DFT results

Within DFT-PBEsol, Gd2AgZn (P4/mmm, tetragonal) (+1% (001) biaxial strain) is found to have an a-axis lattice constant of 3.621 angstrom, a unit cell dimension c of 6.992 angstrom, a density ρ of 8.832 g cm⁻³, a nearest-neighbor distance averaged over all atoms of 3.086 angstrom, a minimum first-shell coordination distance d_min of Zn of 3.071 angstrom and a largest Zn–ligand distance in the first coordination shell of 3.071 angstrom. Within DFT-r2SCAN, TaNbCo3Al3 (P4mm, tetragonal) (+1% (001) biaxial strain) is found to have an a-axis lattice constant of 3.883 angstrom, a unit cell dimension c of 7.335 angstrom, a density ρ of 7.983 g cm⁻³, a nearest-neighbor distance averaged over all atoms of 2.493 angstrom, a minimum first-shell coordination distance d_min of Ta of 2.415 angstrom and a largest Ta–ligand distance in the first coordination shell of 2.415 angstrom. ferric vanadate (Cmmm, orthorhombic) was studied in DFT-r2SCAN, where its a-axis lattice constant equals 6.263 angstrom, its lattice parameter b equals 6.336 angstrom, its unit cell dimension c equals 2.807 angstrom, its density ρ equals 5.092 g cm⁻³ and its nearest-neighbor distance averaged over all atoms equals 1.881 angstrom. In the lab, FeVO4 (P-1) shows a density of 3650 kg/m³, or 3.65 g/cm³. Within DFT-PBEsol, TiMoPtSi3 (Amm2, orthorhombic) is found to have an a-axis lattice constant of 3.272 angstrom, a lattice parameter b of 4.029 angstrom, a unit cell dimension c of 13.00 angstrom, a density ρ of 8.199 g cm⁻³, a nearest-neighbor distance averaged over all atoms of 2.522 angstrom and a minimum first-shell coordination distance d_min of Pt of 2.366 angstrom. Within rev-vdW-DF2, manganese disulfide (P6_3mc, hexagonal) (-3.6% (0001) biaxial strain) is found to have an a-axis lattice constant of 3.180 angstrom, a unit cell dimension c of 11.61 angstrom, a density ρ of 3.889 g cm⁻³, a nearest-neighbor distance averaged over all atoms of 2.301 angstrom, a minimum first-shell coordination distance d_min of Mn of 2.300 angstrom and a largest Mn–ligand distance in the first coordination shell of 2.304 angstrom. As measured, unstrained MnS2 (hauerite, Pa-3) has a density of 3.481 g/cm³ (301 K, X-ray cell volume). HfNb3In2 (P1) (-2% biaxial strain in the (001) plane) was studied in DFT-r2SCAN, where its a-axis lattice constant equals 5.776 angstrom, its lattice parameter b equals 5.780 angstrom, its unit cell dimension c equals 7.367 angstrom, its density ρ equals 9.878 g cm⁻³, its nearest-neighbor distance averaged over all atoms equals 2.862 angstrom and its minimum first-shell coordination distance d_min of Hf equals 2.878 angstrom. Within DFT-r2SCAN, Ba3Ga2O6 (I4/mmm, tetragonal) is found to have an a-axis lattice constant of 3.966 angstrom, a unit cell dimension c of 21.65 angstrom, a density ρ of 6.315 g cm⁻³, a nearest-neighbor distance averaged over all atoms of 2.162 angstrom, a minimum first-shell coordination distance d_min of Ba of 2.724 angstrom and a largest Ba–ligand distance in the first coordination shell of 2.854 angstrom. Pt3PdSe8 (R-3m, rhombohedral) was studied in r2SCAN+D3(BJ), where its a-axis lattice constant equals 7.378 angstrom, its unit cell dimension c equals 17.08 angstrom, its density ρ equals 8.189 g cm⁻³, its nearest-neighbor distance averaged over all atoms equals 2.506 angstrom, its minimum first-shell coordination distance d_min of Pt equals 2.505 angstrom and its largest Pt–ligand distance in the first coordination shell equals 2.507 angstrom. B5PBi2Sb2 (I-4m2, tetragonal) was studied in DFT-r2SCAN, where its a-axis lattice constant equals 3.671 angstrom, its unit cell dimension c equals 26.18 angstrom, its density ρ equals 7.025 g cm⁻³ and its nearest-neighbor distance averaged over all atoms equals 2.230 angstrom. Within DFT-r2SCAN, Tl2MnSnTe4 (I-42m, tetragonal) is found to have an a-axis lattice constant of 8.647 angstrom, a unit cell dimension c of 7.129 angstrom, a density ρ of 6.809 g cm⁻³ and a nearest-neighbor distance averaged over all atoms of 2.978 angstrom. Experimentally, it has a = 8.45 Å. Cs4CrGeBr12 (R-3m, rhombohedral) (uniaxial strain ∥ [0001]: -1.5%) was studied in DFT-PBEsol, where its a-axis lattice constant equals 7.503 angstrom, its unit cell dimension c equals 36.12 angstrom, its density ρ equals 4.568 g cm⁻³, its nearest-neighbor distance averaged over all atoms equals 2.744 angstrom, its minimum first-shell coordination distance d_min of Cr equals 2.454 angstrom and its largest Cr–ligand distance in the first coordination shell equals 2.454 angstrom. Within DFT-r2SCAN, tantalum digermanide (Pnma, orthorhombic) is found to have an a-axis lattice constant of 6.483 angstrom, a lattice parameter b of 3.486 angstrom, a unit cell dimension c of 8.940 angstrom, a density ρ of 10.72 g cm⁻³, a nearest-neighbor distance averaged over all atoms of 2.629 angstrom and a minimum first-shell coordination distance d_min of Ta of 2.658 angstrom. As measured, TaGe2 (CrSi2 type, P6222) has a density of 11.392 g/cm³ (X-ray density). Within DFT-HSE06, Cs2AuH5 (I4mm, tetragonal) (-1% (001) biaxial strain) is found to have an a-axis lattice constant of 6.253 angstrom, a unit cell dimension c of 9.555 angstrom, a density ρ of 4.159 g cm⁻³, a nearest-neighbor distance averaged over all atoms of 2.052 angstrom, a minimum first-shell coordination distance d_min of Cs of 3.145 angstrom and a largest Cs–ligand distance in the first coordination shell of 3.341 angstrom. Within DFT-r2SCAN, Ti7Bi (I4/mmm, tetragonal) is found to have an a-axis lattice constant of 4.077 angstrom, a unit cell dimension c of 17.48 angstrom, a density ρ of 6.220 g cm⁻³ and a nearest-neighbor distance averaged over all atoms of 2.868 angstrom. In4AlP3Sb2 (Imm2, orthorhombic) (at 4 gigapascals) was studied in DFT-HSE06, where its a-axis lattice constant equals 4.201 angstrom, its lattice parameter b equals 4.230 angstrom, its unit cell dimension c equals 29.72 angstrom, its density ρ equals 5.173 g cm⁻³, its nearest-neighbor distance averaged over all atoms equals 2.549 angstrom and its minimum first-shell coordination distance d_min of P equals 2.409 angstrom. Within DFT-r2SCAN, Hg4Se3Te (R3m, rhombohedral) (-1% (0001) biaxial strain) is found to have an a-axis lattice constant of 4.405 angstrom, a unit cell dimension c of 43.97 angstrom, a density ρ of 7.869 g cm⁻³, a nearest-neighbor distance averaged over all atoms of 2.688 angstrom, a minimum first-shell coordination distance d_min of Hg of 2.653 angstrom and a largest Hg–ligand distance in the first coordination shell of 2.832 angstrom. Ca2TiSnPN3 (Pm, monoclinic) was studied in DFT-HSE06, where its a-axis lattice constant equals 6.154 angstrom, its lattice parameter b equals 3.289 angstrom, its unit cell dimension c equals 6.274 angstrom, its density ρ equals 4.478 g cm⁻³, its nearest-neighbor distance averaged over all atoms equals 2.182 angstrom and its angle between the a and c axes of the conventional cell equals 111.0 °. Within DFT-PBEsol, Ti4CoNi3 (Cm) (remark: doubtful: the cells may differ in a second way, such as a distortion that only some of them made, so their differences needn't come from the stated change) is found to have an a-axis lattice constant of 5.692 angstrom, a lattice parameter b of 8.028 angstrom, a unit cell dimension c of 4.970 angstrom and an angle between the a and c axes of the conventional cell of 112.5 °. Within DFT-HSE06, Pb5S2Se2Te (C2/m, monoclinic) (uniaxial strain ∥ [010]: -0.75%) is found to have an a-axis lattice constant of 13.74 angstrom, a lattice parameter b of 6.157 angstrom, a unit cell dimension c of 9.722 angstrom, a density ρ of 7.893 g cm⁻³, a nearest-neighbor distance averaged over all atoms of 2.974 angstrom and a minimum first-shell coordination distance d_min of S of 2.907 angstrom. V4CuNi3 (Fmm2, orthorhombic) (-0.75% (001) biaxial strain) was studied in DFT-r2SCAN, where its a-axis lattice constant equals 4.912 angstrom, its lattice parameter b equals 8.288 angstrom, its unit cell dimension c equals 9.200 angstrom, its density ρ equals 7.862 g cm⁻³, its nearest-neighbor distance averaged over all atoms equals 2.451 angstrom and its minimum first-shell coordination distance d_min of Cu equals 2.456 angstrom. BrI (Cmcm, orthorhombic) (Cmc21 symmetry before relaxation) was studied in rev-vdW-DF2 (remark: doubtful), where its a-axis lattice constant equals 7.044 angstrom and its lattice parameter b equals 4.770 angstrom. Hf2Ni3CuGa2 (P3m1) (-0.75% uniaxial strain along [0001]) was studied in DFT-r2SCAN, where its a-axis lattice constant equals 4.077 angstrom, its unit cell dimension c equals 7.897 angstrom, its density ρ equals 10.75 g cm⁻³, its nearest-neighbor distance averaged over all atoms equals 2.486 angstrom, its minimum first-shell coordination distance d_min of Ni equals 2.408 angstrom and its largest Ni–ligand distance in the first coordination shell equals 2.729 angstrom. Within HSE06+D3, C11H13ClN2O (P-1, triclinic) is found to have an a-axis lattice constant of 7.182 angstrom, a lattice parameter b of 8.591 angstrom, a unit cell dimension c of 9.779 angstrom, a density ρ of 1.389 g cm⁻³, a nearest-neighbor distance averaged over all atoms of 1.155 angstrom and a minimum first-shell coordination distance d_min of O of 1.004 angstrom. In the lab, it shows a = 7.348, b = 8.642, c = 9.832 Å (single crystal, 296 K, single-crystal X-ray diffraction, on the paper's own axes). Within DFT-PBEsol, CuInSn (R-3m, rhombohedral) is found to have an a-axis lattice constant of 4.468 angstrom, a unit cell dimension c of 21.90 angstrom, a density ρ of 7.815 g cm⁻³ and a nearest-neighbor distance averaged over all atoms of 2.716 angstrom. MoTaS2Se2 (P-6m2, hexagonal) was studied in r2SCAN+D3(BJ), where its a-axis lattice constant equals 3.313 angstrom, its unit cell dimension c equals 12.58 angstrom, its density ρ equals 6.929 g cm⁻³, its nearest-neighbor distance averaged over all atoms equals 2.496 angstrom, its minimum first-shell coordination distance d_min of Ta equals 2.465 angstrom and its largest Ta–ligand distance in the first coordination shell equals 2.465 angstrom. Within DFT-PBEsol, FeCo4Pt (P6/mmm, hexagonal) is found to have an a-axis lattice constant of 3.981 angstrom, a unit cell dimension c of 5.023 angstrom, a density ρ of 11.72 g cm⁻³ and a nearest-neighbor distance averaged over all atoms of 2.370 angstrom. wurtzite indium arsenide (uniaxial strain ∥ [0001]: +1%) was studied in DFT-r2SCAN, where its a-axis lattice constant equals 4.302 angstrom, its unit cell dimension c equals 7.154 angstrom, its density ρ equals 5.496 g cm⁻³, its nearest-neighbor distance averaged over all atoms equals 2.646 angstrom, its minimum first-shell coordination distance d_min of As equals 2.646 angstrom and its largest As–ligand distance in the first coordination shell equals 2.666 angstrom. In experiments on unstrained InAs (cubic, F-43m), the density is 5.667 g/cm³ (300 K). In experiments on unstrained InAs (wurtzite, P63mc), a = 4.274 Å. C6H18SSi2 (C2/c, monoclinic) (at 8 gigapascals) was studied in HSE06+D3, where its a-axis lattice constant equals 17.01 angstrom, its lattice parameter b equals 4.923 angstrom, its unit cell dimension c equals 10.43 angstrom, its density ρ equals 1.536 g cm⁻³, its nearest-neighbor distance averaged over all atoms equals 1.178 angstrom and its minimum first-shell coordination distance d_min of H equals 1.081 angstrom. Within HSE06+D3, C18H12F4 (P-1) is found to have an a-axis lattice constant of 6.693 angstrom, a lattice parameter b of 7.269 angstrom, a unit cell dimension c of 7.517 angstrom, a density ρ of 1.471 g cm⁻³, a nearest-neighbor distance averaged over all atoms of 1.165 angstrom and a minimum first-shell coordination distance d_min of C of 1.079 angstrom. Experiment gives C18H12F4 (P-1) a = 6.752, b = 7.414, c = 7.515 Å (single crystal, 183 K, single-crystal X-ray diffraction, on the paper's own axes). ScCuHfSe4 (Imma, orthorhombic) was studied in DFT-r2SCAN, where its a-axis lattice constant equals 7.686 angstrom, its lattice parameter b equals 7.710 angstrom, its unit cell dimension c equals 10.91 angstrom, its density ρ equals 6.195 g cm⁻³ and its nearest-neighbor distance averaged over all atoms equals 2.490 angstrom. Within DFT-r2SCAN, InGa3N2As2 (R3m, rhombohedral) is found to have an a-axis lattice constant of 3.653 angstrom, a unit cell dimension c of 37.16 angstrom, a density ρ of 5.822 g cm⁻³, a nearest-neighbor distance averaged over all atoms of 2.177 angstrom, a minimum first-shell coordination distance d_min of In of 2.142 angstrom and a largest In–ligand distance in the first coordination shell of 2.142 angstrom. Within DFT-PBEsol, V5CrFe4 (P4/mmm, tetragonal) is found to have an a-axis lattice constant of 2.844 angstrom, a density ρ of 7.674 g cm⁻³ and a nearest-neighbor distance averaged over all atoms of 2.447 angstrom.